Computed values

PET-OMAD-S+D3(BJ) (machine-learned potential) gives AuCs2Br7 in #139 an elastic constant C44 of 4.42 GPa and a Poisson's ratio (Hill average) of 0.302.
MACE-MPA-0 (machine-learned potential) predicts that Sc2SbBi in P63/mmc has a bulk modulus of 63 GPa.
r²SCAN predicts that neutral H in an interstitial position in Ni8Si in #139 (27-atom host supercell) has a density of states within about 0.4 eV of the Fermi level of 0.919 states/eV per atom, a spin polarisation near the Fermi level of -54.85 %, a net spin moment of the cell of 10.92 μB and a largest spin moment on one atom of 0.563 μB.
r²SCAN predicts that neutral O in an interstitial position in Ca3STe2 in #164 (24-atom host supercell) (remark: doubtful) has a theoretical widest gap near the Fermi level of 1.435 eV and a theoretical gap between filled and empty levels of 1.435 eV.
r²SCAN gives the (11-20) surface of Al3CuPt in #156 (slab thickness = 6.3 Å) a mean distance to the nearest neighbour of 2.483 Å, a distance between the film's outermost nuclei of 4.364 Å and a shortest distance between two atoms of 2.448 Å.
optB86b-vdW gives In2SeS in #31 a theoretical smallest direct gap of 1.541 eV.
LDA predicts that the (110) surface of MnTa in #221 (slab thickness = 8.6 Å) has a magnetic moment of 0.27 μB/atom.
r2SCAN+SOC predicts that the (10-11) surface of RhIr2 in #164 (slab thickness = 11.0 Å) has a surface energy of 2.98 J/m2.
HSE06 gives the (001) surface of TiSnS4 in P21/c (12.2 Å film) a theoretical smallest direct gap of 0.986 eV.
vdW-DF3-opt2 predicts that a neutral Zr vacancy (site 2 of 2) in Au2Ti3Zr3 in #25 (32-atom cell, chemical potentials of the pure elements) (remark: doubtful: it includes the strain energy of another functional's geometry) has a formation energy of 1.96 eV.
r2SCAN+D4 gives LiPF6 in Fm-3m a formation energy of -2.97 eV/atom. In experiments on LiPF6 (R-3), the formation enthalpy is -2296 kJ/mol (298.15 K).
HSE06 gives the (010) surface of Al2Ga3As4Sb in #8 (slab thickness = 8.2 Å) a theoretical band gap of 1.56 eV.
MACE-MPA-0 (machine-learned potential) gives the (010) surface of NiNbTa in #70 (slab thickness = 8.4 Å) a surface energy of 2.33 J/m2.
r²SCAN gives the (010) surface of TiScGe4 in #38 (slab thickness = 3.7 Å) a theoretical band gap of 0.00 eV.
PBEsol predicts that the (10-11) surface of Mn6Nb7 in #166 (slab thickness = 12.6 Å) has a work function of 4.16 eV.
HSE06 predicts that the (110) surface of ZnMg2N2 in #139 (slab thickness = 13.3 Å) has a mean distance to the nearest neighbour of 1.956 Å, a distance between the film's outermost nuclei of 11.53 Å and a shortest distance between two atoms of 1.827 Å.
PBEsol predicts that a Pb-for-In substitution in CoInF6 in #148 (1 in every 4 substituted) has a substitution energy of 1.65 eV.
PBEsol predicts that an Ag-for-Zn substitution (site 2 of 3) in Sn3Zn4AuSr2 in #21 (1 in every 12 substituted) has a density of states within about 0.4 eV of the Fermi level of 0.332 states/eV per atom.
r2SCAN+D3(BJ) gives neutral Li in an interstitial position in Se in #19 (32-atom host supercell) a net spin moment of the cell of 1 μB and a largest spin moment on one atom of 0.250 μB.
r²SCAN gives Pt4CoFe3 in #123 a density of states within about 0.2 eV of the Fermi level of 0.623 states/eV per atom, a spin polarisation near the Fermi level of -56.24 % and a largest spin moment on one atom of 3.283 μB.
rev-vdW-DF2 gives the (111) surface of vacancy-ordered double perovskite PdRb2I6 (slab thickness = 19.1 Å) a surface energy of 0.16 J/m2.
PBEsol gives Sn3AuPd12 in #123 a density of states within about 0.4 eV of the Fermi level of 0.725 states/eV per atom.
HSE06 gives HgZnCd3SeTe4 in #6 (remark: doubtful: it includes the strain energy of another functional's geometry) an energy of mixing from Cd3Hg2SeTe4 and Cd3Zn2SeTe4 in the R3m structure of -1.112 meV/atom.
rev-vdW-DF2 predicts that a 2D form of Cu2STe in #99 (2L) (remark: doubtful) has a work function of 6.34 eV.